First-principles data

According to HSE06@PBE, half-Heusler MgLiP (uniaxial strain ε = -0.5% along [110]) has a calculated band gap E<sub>g</sub> of 2.18 eV. As measured, unstrained MgLiP (F-43m) has a band gap of 2.43 eV (optical).
According to PBEsol, ordered PbHf<sub>0.5</sub>Ti<sub>0.5</sub>O<sub>3</sub> (P4mm) has a calculated band gap E<sub>g</sub> of 2.40 eV.
At the GW (G0W0@PBE) level, HfSSe (P3m1) shows a calculated band gap E<sub>g</sub> of 1.26 eV.
According to LDA, CuZn2InSe4 (I-42m) (remark: doubtful: the gap is so narrow that the bands may be crossed or inverted) has a calculated band gap E<sub>g</sub> of 0.02 eV.